{"formula": "GaPt₂Fe", "sg": "#139", "xc": "GGA-PBEsol", "cell volume per atom [Å3/atom]": 13.9}
{"formula": "PtFeCa₂Sr₂O₈", "sg": "#38", "xc": "r²SCAN", "cell volume per atom [Å3/atom]": 13.0}
{"formula": "PtLaSi₂", "sg": "#63", "xc": "r2SCAN+SOC", "cell volume per atom [Å3/atom]": 19.6}
{"formula": "Ca6Sc2Cu5Au3", "sg": "I4mm", "xc": "GGA-PBEsol", "cell volume per atom [Å3/atom]": 20.8}
{"formula": "Co₃GaZr₈", "sg": "#89", "xc": "r²SCAN", "cell volume per atom [Å3/atom]": 18.8}
{"formula": "ordered CsI₁.₅Br₀.₅", "sg": "#8", "xc": "r²SCAN", "cell volume per atom [Å3/atom]": 55.3}
{"formula": "GaFe₃Ta₂", "sg": "#194", "xc": "r²SCAN", "cell volume per atom [Å3/atom]": 13.6}
{"formula": "LiAgInGaS4", "sg": "C2", "xc": "r²SCAN", "cell volume per atom [Å3/atom]": 22.3}
{"formula": "Sr₃Ba₃S₂Te₂Se₂", "sg": "#10", "xc": "SevenNet-0 (machine-learned potential)", "cell volume per atom [Å3/atom]": 35.5}
{"formula": "InAl₂Cu₃Ag₆", "sg": "#12", "xc": "GGA-PBEsol", "cell volume per atom [Å3/atom]": 15.4}
{"formula": "WSrBa₂O₆", "sg": "#12", "xc": "r2SCAN+D3(BJ)-ATM", "cell volume per atom [Å3/atom]": 15.7}
{"formula": "Ni₂RuCoSi₂", "sg": "#31", "xc": "MACE-MPA-0 (machine-learned potential)", "cell volume per atom [Å3/atom]": 11.5}
{"formula": "Cu₂USr₂S₅", "sg": "#12", "xc": "GGA-PBEsol", "cell volume per atom [Å3/atom]": 20.6}
{"formula": "Ba₂S₅O", "sg": "#5", "xc": "GGA-PBEsol", "remark": "doubtful: it relaxed to a cell whose proportions differ from the given one's by over 8%", "cell volume per atom [Å3/atom]": 26.4}
{"formula": "TiZr₂S₆", "sg": "#12", "xc": "rVV10", "cell volume per atom [Å3/atom]": 22.0}
{"formula": "Pb₃SSe₂", "sg": "#164", "xc": "r²SCAN", "cell volume per atom [Å3/atom]": 28.5}
{"formula": "Zn₄CdSe₄Te", "sg": "#119", "xc": "r²SCAN", "cell volume per atom [Å3/atom]": 25.0}
{"formula": "ordered ZrS₁.₅Se₀.₅", "sg": "#31", "xc": "rVV10", "cell volume per atom [Å3/atom]": 24.2}
{"formula": "Si", "sg": "P43212", "xc": "GGA-PBEsol", "cell volume per atom [Å3/atom]": 17.9, "measured": "Si (Fd-3m): volume 20.02 Å³/atom (298 K, diffraction)"}
{"formula": "Pd₂K₄H₆BrCl", "sg": "#44", "xc": "PET-OMat-S (machine-learned potential)", "cell volume per atom [Å3/atom]": 20.1}
{"formula": "Cu₂SbPS₆", "sg": "#8", "xc": "r²SCAN", "cell volume per atom [Å3/atom]": 23.5}
{"formula": "TiV5Mo2", "sg": "I4/mmm", "xc": "PET-OMat-S (machine-learned potential)", "cell volume per atom [Å3/atom]": 14.3}
{"formula": "Al₄NiSc₂Si₂", "sg": "#139", "xc": "SevenNet-0 (machine-learned potential)", "cell volume per atom [Å3/atom]": 16.6}
{"formula": "stannite SnHgCu₂Se₄", "sg": "#121", "xc": "GGA-PBEsol", "cell volume per atom [Å3/atom]": 24.3, "measured": "volume 24.25 Å³/atom (diffraction)"}
{"formula": "Ir2CoPt", "sg": "P4mm", "xc": "GGA-PBEsol", "cell volume per atom [Å3/atom]": 13.4}
{"formula": "Zn₂Cd₃SeTe₄", "sg": "#119", "xc": "GGA-PBEsol", "cell volume per atom [Å3/atom]": 30.3}
{"formula": "Al₄GaLa₂Si", "sg": "#38", "xc": "HSE", "cell volume per atom [Å3/atom]": 21.4}
{"formula": "Ge (germanium)", "sg": "#12", "xc": "HSE", "cell volume per atom [Å3/atom]": 19.2, "measured": "Ge (Fd-3m): volume 22.63 Å³/atom (298 K, diffraction)"}
{"formula": "Ni₂VTiSiGe₃", "sg": "#12", "xc": "MACE-MPA-0 (machine-learned potential)", "cell volume per atom [Å3/atom]": 13.4}
{"formula": "Ni₅Ir", "sg": "#189", "xc": "MACE-MPA-0 (machine-learned potential)", "cell volume per atom [Å3/atom]": 11.6}
{"formula": "BiBa₂KO₅", "sg": "#71", "xc": "r2SCAN+rVV10", "cell volume per atom [Å3/atom]": 18.6}
{"formula": "GaAl3P2As2", "sg": "Amm2", "xc": "r²SCAN", "cell volume per atom [Å3/atom]": 21.6}